Calculated properties

Calculations on Al1 Co2 Ge1 Mn2 Ti2 (space group P-4m2) with GGA-PBEsol yield an average DOS within approximately ±0.2 eV of the Fermi level of 1.010 states/eV per atom, an electron spin polarization in an energy window around E_F of -55.94 % and a largest local magnetic moment (spin contribution) of 0.356 μ_B.

Calculations on La4 O7 Pd1 (space group C2/m) (uniaxially strained by -0.5% along [001]) with r²SCAN yield an energy relative to the unstrained structure of 0.184 meV per atom and a uniaxial stress (+ tensile, − compressive) of -0.607 GPa.

With r2SCAN-L, we obtain for As1 Pu1 Te1 (space group P4/nmm) an average DOS within approximately ±0.2 eV of the Fermi level of 0.822 states/eV per atom, an electron spin polarization in an energy window around E_F of 75.99 % and a largest local magnetic moment (spin contribution) of 4.815 μ_B.

With GGA-PBEsol, we obtain for ordered HgBeSe0.5Te1.5 (space group P3m1) a V/N of 26.7 A^3/atom.

With HSEsol, we obtain for P4 S3 Se2 (space group C2/c) (in the As4Se2S3 lattice) a calculated E_g (direct) of 1.522 eV and a median optical excitation energy of 5.240 eV.

Calculations on In2Al6AsPSb6 (space group Cm) with revTPSS yield a calculated E_gap of 0.33 eV.

With AM05, we obtain for delafossite ScCuO2 (space group R-3m) (ε_biax = +3% in the (0001) plane) a CBM effective mass of 0.75 mₑ.

Calculations on C16H11ClO (space group P1) (ε_biax = +1% in the (001) plane, all other strains zero) with rVV10 (remark: doubtful) yield a CBM effective mass of 6.46 mₑ.

With PET-OMAD-S (machine-learned potential), we obtain for Mg1 Se1 Te2 Zn2 (space group P3m1) an E_form of -0.59 eV/atom.

With rev-vdW-DF2, we obtain for S10 Sn3 Ta2 (space group P-3m1) an average DOS within approximately ±0.4 eV of the Fermi level of 0.260 states/eV per atom.

Calculations on Co1 Ni5 Pd3 Pt1 (space group Pmm2) with HSE (remark: doubtful: the cell isn't fully relaxed) yield a V/N of 13.3 A^3/atom.

With SevenNet-l3i5 (machine-learned potential), we obtain for potassium hydroxide (KOH) (space group R3m) (remark: doubtful: the cell is unstable against strain in DFT) a C44 of 14.25 GPa and a polycrystalline Poisson's ratio ν (Hill average) of 0.348.

With GGA-PBEsol, we obtain for Co2 Cr1 Cu1 O4 (space group C2/m) (ε_biax = +2.4% in the (001) plane, all other strains zero) an average DOS within approximately ±0.2 eV of the Fermi level of 0.257 states/eV per atom, an electron spin polarization in an energy window around E_F of 9.18 %, a largest local magnetic moment (spin contribution) of 3.385 μ_B, an energy relative to the unstrained structure of 17.29 meV per atom and an average in-plane normal stress (+ tensile, − compressive) of 11.29 GPa.

Calculations on Ga1 N2 Ni1 Ti4 (space group P-6m2) (uniaxially strained by -1.5% along [1-100]) with PBEsol+DMFT yield a calculated E_gap of 0.00 eV.

With r2SCAN+D3(BJ), we obtain for Hf2 Pt1 S6 (space group R-3) (at 2 GPa) an E_onset (α = 10 μm⁻¹) of 1.784 eV, a reflectance R at λ = 589 nm of 39.07 %, a real part of the complex refractive index at 193 nm of 2.071 and an absorption index k at 193 nm of 1.448.

With EV93, we obtain for Ag6 Ga1 Zn1 (space group P-6m2) (at 9 GPa) a reflectance R at λ = 589 nm of 81.51 %, a real part of the complex refractive index at 589 nm of 0.932, an absorption index k at 589 nm of 4.054, a real part of the complex refractive index at 193 nm of 1.091 and an absorption index k at 193 nm of 1.457.

Calculations on Ag2 Li1 Sb2 Yb1 (space group P-3m1) (ε_biax = -1.5% in the (0001) plane) with SevenNet-l3i5 (machine-learned potential) yield a V/N of 22.7 A^3/atom.

Calculations on a 2D sheet of vanadium(III) oxychloride (VOCl) (strained +1.2% along both in-plane axes) with LDA yield an average DOS within approximately ±0.2 eV of the Fermi level of 0.853 states/eV per atom, an electron spin polarization in an energy window around E_F of 98.61 %, a largest local magnetic moment (spin contribution) of 1.853 μ_B, an energy relative to the unstrained structure of 2.114 meV per atom and an avg. in-plane σ_2D (tension > 0) of 1.709 N/m.

Calculations on Hf4 N4 Zr1 (space group I4/m) (ε_biax = -1% in the (001) plane) with r²SCAN yield a V/N of 12.8 A^3/atom.

With GGA-PBEsol, we obtain for ordered Ba0.5Sr0.5Se0.75Te0.25 (space group Pmmm) (ε_biax = +2% in the (001) plane) (remark: doubtful) a CBM effective mass of 0.37 mₑ.

With LDA, we obtain for tungsten diselenide (WSe2) (space group P-6m2) an orientationally averaged effective hole mass (harmonic average) of 0.879 mₑ. In the lab, WSe2 (1H monolayer, P63/mmc) shows a hole mass of 0.42 m_e (monolayer, doped, scanning SET compressibility).

Calculations on a sheet of NpSO5 (+1.2% biaxial strain in its plane) with GGA-PBEsol yield a magnetic moment of 0.14 μB/atom.

With MACE-MPA-0 (machine-learned potential), we obtain for TiCu4Cd (space group F-43m) a V/N of 14.0 A^3/atom.

Calculations on Ca2 O8 V3 (space group C2/m) (ε_biax = -1.5% in the (001) plane) with GGA-PBEsol yield an average DOS within approximately ±0.4 eV of the Fermi level of 0.510 states/eV per atom, an electron spin polarization in an energy window around E_F of 70.59 %, a largest local magnetic moment (spin contribution) of 0.860 μ_B, an energy relative to the unstrained structure of 3.827 meV per atom and an average in-plane normal stress (+ tensile, − compressive) of -2.432 GPa.

Calculations on IrPd5Si3 (space group I-4m2) with r2SCAN+rVV10 yield a V/N of 15.0 A^3/atom.

Calculations on Bi4 Hf5 (space group I4/m) with MS0 yield a calculated E_gap of 0.00 eV.

With MACE-MPA-0+D3(BJ) (machine-learned potential), we obtain for Hg2 Na1 Sb2 Tl1 (space group P-3m1) an E_form of -0.12 eV/atom.

With r²SCAN, we obtain for Pb2SnS3 (space group Pmmn) (-1% biaxial strain in the (001) plane) a V/N of 26.1 A^3/atom.

With HSE06+BSE, we obtain for Bi1 Nb1 O6 Sr2 (space group C2/m) a RI at 589 nm (incl. excitons) of 2.597.

Calculations on Hf1 Nb3 Pt8 (space group Immm) with HSE yield a V/N of 16.3 A^3/atom.

With PET-OMAD-S (machine-learned potential), we obtain for As1 Ga2 In2 N3 (space group R3m) a C44 of 38.46 GPa, a polycrystalline Poisson's ratio ν (Hill average) of 0.342, an empirically estimated Vickers hardness of 5.958 GPa, an isotropic aggregate V_P of 5.103 km/s, a polycrystalline shear wave velocity of 2.501 km/s and a Debye temperature derived from elastic moduli of 331.9 K.

With PET-OMAD-S (machine-learned potential), we obtain for Zr2WNb2C5 (space group R-3m) an E_form of -0.65 eV/atom.